Computed values

Q: What does PET-OMat-S (machine-learned potential) give for H2PbCo2As2O10 in C2/m?
A: The cell volume per atom is 11.3 A^3/atom.

Task: estimate the revTPSS result for face-centered cubic palladium (at 1.5 GPa).
Answer: cell volume per atom 14.5 A^3/atom
Experimentally, Pd (Fm-3m) at ambient pressure has a volume of 14.71 Å³/atom (diffraction).

Q: What does DFT (LDA) give for SnHfO4 in P4/mmm?
A: The cell volume per atom is 10.6 A^3/atom.

Q: What does vdW-DF-C09 give for ordered In0.5Ga0.5N in P3m1?
A: The cell volume per atom is 13.7 A^3/atom.

Task: estimate the PET-OMAD-S (machine-learned potential) result for ordered Zr0.5Ti0.5N in R-3m.
Answer: cell volume per atom 10.5 A^3/atom

Q: What does GFN1-xTB (tight binding) give for boron phosphide (BP) in P63/mmc?
A: The cell volume per atom is 15.7 A^3/atom.
Experiment gives BP (F-43m) a volume of 11.77 Å³/atom (diffraction).

Q: What does SevenNet-l3i5+D3(BJ) (machine-learned potential) give for ordered In0.5Al0.5P in Pmn21?
A: The cell volume per atom is 22.8 A^3/atom.

Q: What does PET-MAD-S 1.6 (machine-learned potential) give for ordered Mg0.5Hg0.5S in R3m?
A: The cell volume per atom is 24.4 A^3/atom.

Task: estimate the PET-MAD-S 1.6 (machine-learned potential) result for WTa3C4 in C2/c.
Answer: cell volume per atom 10.9 A^3/atom

Task: estimate the DFT-PBEsol result for CdMnZnS3 in Imm2.
Answer: cell volume per atom 21.1 A^3/atom

Task: estimate the PBE+D3(BJ) result for ordered In0.75Ga0.25Se in P3m1 (+1.2% uniaxial strain along [1-100]).
Answer: cell volume per atom 28.4 A^3/atom

Task: estimate the MACE-MPA-0 (machine-learned potential) result for RuTiO4 in P21/c (at 5 GPa).
Answer: cell volume per atom 9.8 A^3/atom